{"formula": "vacancy-ordered double perovskite Cs2SnCl6", "sg": "Fm-3m", "case": "-1% biaxial strain in the (001) plane", "xc": "WC", "calculated direct gap Eg,dir [eV]": 2.596, "lab value": "unstrained Cs2SnCl6 (Fm-3m): optical gap 4.39 eV (powder, UV-vis absorption edge)"}
{"formula": "CdTe", "case": "-3% uniaxial strain along [001]", "xc": "PBE", "calculated direct gap Eg,dir [eV]": 0.509, "lab value": "unstrained CdTe (cubic, F-43m): band gap 1.44 eV (direct)"}
{"formula": "ZnO", "sg": "F-43m", "case": "+2.4% uniaxial strain along [110], other dimensions held", "xc": "LDA", "calculated direct gap Eg,dir [eV]": 0.576, "lab value": "unstrained ZnO (zinc blende, F-43m): band gap 3.27 eV"}
{"formula": "Si", "xc": "HSE06", "calculated direct gap Eg,dir [eV]": 3.344, "lab value": "smallest direct gap 3.4 eV (diamond, approximate)"}
{"formula": "MgO", "case": "at 3 GPa", "xc": "r2SCAN", "calculated direct gap Eg,dir [eV]": 5.725, "lab value": "MgO (Fm-3m) at ambient pressure: band gap 7.7 eV (approximate)"}
{"formula": "2H-SnS2", "sg": "P-3m1", "case": "-2% biaxial strain in the (0001) plane", "xc": "PBE+D3(BJ)", "calculated direct gap Eg,dir [eV]": 1.869, "lab value": "unstrained SnS2 (CdI2 type, P-3m1): smallest direct gap 2.88 eV (single crystal, forbidden direct transitions, optical absorption)"}
{"formula": "tetragonal Al₂GaN₄Sc", "sg": "P4mm", "case": "+2% uniaxial strain along [001]", "xc": "r2SCAN", "calculated direct gap Eg,dir [eV]": 1.170}
{"formula": "AsGa", "case": "at 8 GPa", "xc": "HSE06@PBE", "calculated direct gap Eg,dir [eV]": 2.094, "lab value": "AsGa (F-43m) at ambient pressure: band gap 1.43 eV (bulk)"}